Computed values

FePdF6 (C2/c) by r2SCAN+U → computed least direct gap 0.81 eV
zirconium nitride bromide (Pmmn, #59) by DFT-HSE06 → computed least direct gap 2.88 eV
PbSnTe2 (R3m, #160) by DFT-HSE06 → computed least direct gap 0.83 eV
Te2S (C2) by DFT-HSE06 → computed least direct gap 1.43 eV
O6RbScSe2 (P63mc, #186) by DFT-HSE06 → computed least direct gap 5.95 eV; vs lab value: optical gap 4.9 eV (298 K, UV-vis diffuse reflectance)
HfMoO4(TeO3) (R3) by DFT-HSE06 → computed least direct gap 5.56 eV
chromium niobate (Pnc2, #30) by DFT-PBE → computed least direct gap 1.17 eV; vs lab value: CrNbO4 (alloy, P42/mnm): band gap 2.39 eV (UV-vis diffuse reflectance)
ordered Cd0.5Zn0.5Te (P-4m2, #115) by DFT-HSE06 → computed least direct gap 1.75 eV
As2Ba2Cd (Cmc21, #36) by DFT-HSE06 → computed least direct gap 1.03 eV
C2KN2Rh (Cmcm, #63) by DFT-r2SCAN → computed least direct gap 0.51 eV
CsGeLaS4 (P21, #4) by DFT-PBE → computed least direct gap 2.51 eV; vs lab value: CsGeLaS4 (P212121): band gap 3.6 eV
BaMg2P2 (I4/mmm, #139) by HSEsol → computed least direct gap 1.85 eV, density 3.53 g/cm³, energy above competing phases 34 meV/atom
Sr6ThO8 (Cmmm) by DFT-HSE06 → computed least direct gap 5.00 eV
Cs3(OH)3·2H2O (Cm) by DFT-HSE06 → computed least direct gap 6.01 eV
tellurium tetrabromide (I-43m, #217) by DFT-HSE06 → computed least direct gap 3.33 eV
Lu4O9Sr3 (C2/m, #12) by DFT-HSE06 → computed least direct gap 4.91 eV, density 7.87 g/cm³, energy above competing phases 46 meV/atom
open-framework silicon (Si24) by DFT-HSE06 → computed least direct gap 1.08 eV; vs lab value: smallest direct gap 1.39 eV (powder, optical absorption edge)
Ra2YInO5 (Ima2) by DFT-HSE06 → computed least direct gap 3.14 eV
AlCa2N4Sb (I-4, #82) by DFT-HSE06 → computed least direct gap 3.40 eV
NbReO5Cl2 (P1) by r2SCAN+rVV10 → computed least direct gap 1.85 eV
F10Pb3Zn2 (Immm, #71), spin-paired calculation by DFT-r2SCAN → computed least direct gap 4.33 eV
HNbS2 (P63/mmc, #194) by DFT-PBE → computed least direct gap 2.47 eV
As7LiRb2 (Cm, #8) by HSEsol → computed least direct gap 2.51 eV, density 3.14 g/cm³, energy above competing phases 18 meV/atom
NaMgBO3 (C2/m) by DFT-r2SCAN → computed least direct gap 4.58 eV